Simulation summary

| crystal | symmetry | case | theory | remark | result | experiment |
|---|---|---|---|---|---|---|
| O4RuZr | Cmmm, #65 | Ru-site Nb, site fraction 1/4 | DFT-PBE | - | net spin magnetization integrated over the cell 0.907 μB; max. atomic spin moment ms 1.006 μB | - |
| aurostibite (AuSb2) | - | Au-site Pt, site fraction 1/8 | DFT-PBEsol | - | DOS near EF (about ±0.4 eV) 0.421 states/eV per atom | - |
| Ba2WReO6 | Fm-3m | - | DFT-PBEsol | - | DOS near EF (about ±0.4 eV) 0.342 states/eV per atom | - |
| Al2CaGe2 | P-3m1, #164 | (11-20) face, 4.2 Å slab | revPBE+D3(BJ) | doubtful: it includes the strain energy of another functional's geometry | E_surf 1.1 J/m2 | - |
| SnGeO4 | Cmmm | neutral O vacancy (next to 2 Ge and 1 Sn), 24-atom cell, from the pure elements | SevenNet-l3i5 (machine-learned potential) | - | E_form 3.4 eV | - |
| Al2C3Zr5 | C2/m, #12 | C-site B (site 1 of 2), site fraction 1/9 | RPBE | - | DOS near EF (about ±0.4 eV) 0.371 states/eV per atom | - |
| GaS | R-3m | - | r²SCAN+D3(BJ) | - | average volume per atom 22 Å³/atom | GaS (P63/mmc): volume 21.57 Å³/atom (diffraction) |
| MgZn2O3 | Imm2 | Mn substituting for Zn, 10% Mn | SCAN | - | net spin magnetization integrated over the cell 5 μB; max. atomic spin moment ms 4.414 μB | - |
| GaN3Sc2 | Immm, #71 | (010) face, 6.8 Å slab | DFT-PBE | - | conduction band minimum below the vacuum level 3.1 eV | - |
| CaCuP | P63/mmc, #194 | - | DFT-PBEsol | - | ΔEf -0.9 eV/atom | - |
| TiAl4 | - | (001) film, about 10 Å thick ({310} on the underlying cubic axes), with Pt for the outermost Al | SCAN | - | E_vac − EF 4.9 eV | - |
| S3SeSn2 | P21/m, #11 | sheet, 1-layer slab | DFT (LDA) | - | ionization energy 6.3 eV | - |
| AsGa4P2Sb | R3m, #160 | As-site Te, site fraction 1/4 | DFT-PBEsol | doubtful | c lattice constant 39.52 angstrom | - |
| MoSi2-type AlAu2 | - | neutral vacancy on the Al sublattice, 27-atom supercell, Al-rich conditions | DFT-PBEsol | doubtful: it includes the strain energy of another functional's geometry | E_form 1.3 eV | - |
| HfNCl | Pmmn | neutral Cl vacancy, 24-atom cell | PBE+D3(BJ) | - | net spin magnetization integrated over the cell 1 μB; max. atomic spin moment ms 0.159 μB | - |
| C5GeSi4Sn2 | Pm, #6 | Sn-site Bi (4-fold site), site fraction 1/4 | DFT-r2SCAN | - | unit cell dimension a 4.627 angstrom; cell parameter along the b axis 3.190 angstrom; c lattice constant 10.98 angstrom; mean distance between the dopant and its 2 nearest neighbours 2.562 angstrom; volume change per atom 1.966 % | - |
| CaO6PbTi2 | I-42m, #121 | - | DFT (LDA) | - | ΔEf -3.2 eV/atom | - |
| Al4GaSb5 | Cm, #8 | neutral vacancy on the Sb sublattice (next to 3 Al and 1 Ga), 50-atom host supercell, chemical potentials taken from the elemental phases | DFT (LDA) | doubtful: it includes the strain energy of another functional's geometry | E_form 3.9 eV | - |
| InGa4As4Sb | R3m | - | PET-OMat-S+D3(BJ) (machine-learned potential) | - | elastic stiffness constant C44 27.91 GPa; polycrystalline Poisson's ratio ν (Hill average) 0.273; hardness (Vickers, empirical estimate) 4.743 GPa; polycrystalline longitudinal elastic wave velocity vl 4.333 km s⁻¹; polycrystalline shear wave velocity 2.420 km s⁻¹; θD from elastic constants 273.5 K | - |
| CaCu4Zn | P-6m2, #187 | - | DFT-PBEsol | doubtful | mixing enthalpy with respect to P6/mmm CaCu5 and P6/mmm CaZn5 -11.57 meV atom⁻¹ | - |
| CoMn | Pm-3m, #221 | (110) face, 4.0 Å slab | optB86b-vdW | - | calculated band gap Eg 0.0 eV | - |
| In2MgS4 | I41/amd, #141 | Mg-site Na, site fraction 1/4 | DFT-PBE | doubtful: the moment doesn't fit the electron count, so bands are partly filled on this k-mesh | net spin magnetization integrated over the cell 0.732 μB; max. atomic spin moment ms 0.061 μB | - |
| BiSeTeTl | R3m, #160 | (11-20) face, 4.4 Å slab | DFT-PBEsol | - | avg. NN distance rNN 2.817 angstrom; vertical distance between the film's topmost and bottommost nuclei 2.392 angstrom; shortest interatomic distance 2.664 angstrom | - |
| CdMg2O6Zn3 | P3m1, #156 | Zn-site Al (site 1 of 3), site fraction 1/9 | DFT-PBE | - | calculated occupied-unoccupied gap 0.000 eV | - |
| BN | Fmm2 | sheet, 1 layer | GLLB-SC | - | electron effective mass 1.30 m_0 | - |
| alpha-cristobalite SiO2 | P43212 | (001) surface, 5.3 Å film | DFT-PBEsol | - | avg. NN distance rNN 1.582 angstrom; shortest interatomic distance 1.531 angstrom | - |
| CdMgTe2 | R3m, #160 | neutral Mg antisite on the Cd site, 28 atoms/cell | DFT-PBEsol | - | average outward relaxation of the first-neighbor shell around the defect -0.022 angstrom; largest host-atom relaxation distance 0.024 angstrom | - |
| diamond cubic Si | - | (111) face, slab thickness 9.4 Å, H-passivated | DFT-r2SCAN | - | conduction band minimum below the vacuum level 3.6 eV | - |
| InO3Sc | C2/m, #12 | (100) face, 5.8 Å slab | vdW-DF-C09 | doubtful: it includes the strain energy of another functional's geometry | E_surf 1.3 J/m2 | - |
| Mg2Zn2SiGeO8 | Imm2 | - | DFT-PBEsol | - | hole conductivity effective mass (directional harmonic mean) 1.164 m_0; mixing enthalpy with respect to Imma MgZnSiO4 and Imma MgZnGeO4 3.768 meV atom⁻¹ | - |
| ClCsITl | P4mm, #99 | (110) face, 6.8 Å slab | DFT (LDA) | - | ionization energy 5.1 eV | - |
| stannite Cu2CdSnS4 | I-42m | - | DFT-r2SCAN | - | unit cell dimension a 5.582 angstrom; c lattice constant 10.88 angstrom | a = 5.586, c = 10.83 Å (298 K) |